* Sr2Sb5As in Cm: HSE06 computed electronic band gap 0.27 eV
* AgAlF6Rb in C2: SOGGA computed electronic band gap 0.00 eV
* Li6S2Se in I4/mmm, -1.5% biaxial strain in the (001) plane: mBJ computed electronic band gap 4.36 eV
* Cu2GaInSe4 in I-4: TASK computed electronic band gap 1.85 eV
* InMg2SnSr in I4mm: HSE06 computed electronic band gap 0.00 eV
* AsCu3Se4 in P-43m, at 1.5 GPa: LDA computed electronic band gap 0.00 eV [measured: AsCu3Se4 (I-42m) at ambient pressure: band gap 0.88 eV (298 K)]
* GaIn2N5Sc2 in R-3m: GW (G0W0 from r2SCAN) computed electronic band gap 2.57 eV
* Al8As3P4Sb in P3m1: r2SCANh computed electronic band gap 1.12 eV
* Na2TiO3 in C2/c: HSE06 computed electronic band gap 5.40 eV
* BaLaZn2Si2 in P-3m1, +2% biaxial strain in the (0001) plane: HSE06 computed electronic band gap 0.00 eV
* ClLuO4Sb2 in P4/mmm, +2.4% biaxial strain in the (100) plane: HSE06 computed electronic band gap 1.82 eV
* K3InCl6 in R-3: HSE06 computed electronic band gap 5.25 eV
* AlO3Sc in R-3, on the lattice of GaAlO3: LDA computed electronic band gap 4.67 eV
* Zr2NbMo3 in R-3m: PBEsol computed electronic band gap 0.00 eV
* Ta3N2 in R-3c: HSE06 computed electronic band gap 0.00 eV
* AlGaO4Zn in Imma: r2SCAN computed electronic band gap 3.93 eV
* B2NP in I-42d, -1% uniaxial strain along [100]: M06-SX computed electronic band gap 3.29 eV
* Cr2NbSi in Ama2: LDA computed electronic band gap 0.00 eV
* H6Li2O6Pt in P-3, -0.75% biaxial strain in the (0001) plane: HSE06+D3 computed electronic band gap 4.60 eV
* Al3Fe2Mn in P4/mmm, at 12 GPa: HSE06 computed electronic band gap 0.00 eV
* Cs3HO4S in P-43m: B1WC computed electronic band gap 3.97 eV
* Ga2BiSbS4 in P2: HSE06 computed electronic band gap 0.00 eV
* Se4SnTi in P2221: PBEsol+DMFT computed electronic band gap 1.33 eV
* BiBr6Li2Na in R-3, +2.25% biaxial strain in the (0001) plane, other dimensions held: HSE06 computed electronic band gap 4.19 eV
* MgPbSe2 in P-3m1: HSE06 computed electronic band gap 1.08 eV
* HfS4Ti in C2/c: HSE06 computed electronic band gap 1.22 eV
* CClLa2 in R-3m: AM05 computed electronic band gap 0.00 eV
* AuHg2AlS4 in I-42m: HSE06 computed electronic band gap 0.94 eV
* Ag5BiF8 in C2/m, on the lattice of Ag5InF8: r2SCAN computed electronic band gap 1.94 eV
* Zr3Ti3Te4 in Amm2, +2% uniaxial strain along [100]: r2SCAN+D3(BJ) computed electronic band gap 0.00 eV
* anatase-type ZrO2 in I41/amd, at 12 GPa: HSE06 computed electronic band gap 5.68 eV [measured: ZrO2 (phase not stated) at ambient pressure: band gap 5.8 eV (indirect)]
* As3Ga5P2 in C2, on the lattice of In5P2As3: r2SCAN+D3(BJ)-ATM computed electronic band gap 0.00 eV [measured: unstrained GaAs0.6P0.4 (alloy, F-43m): band gap 1.91 eV (300 K)]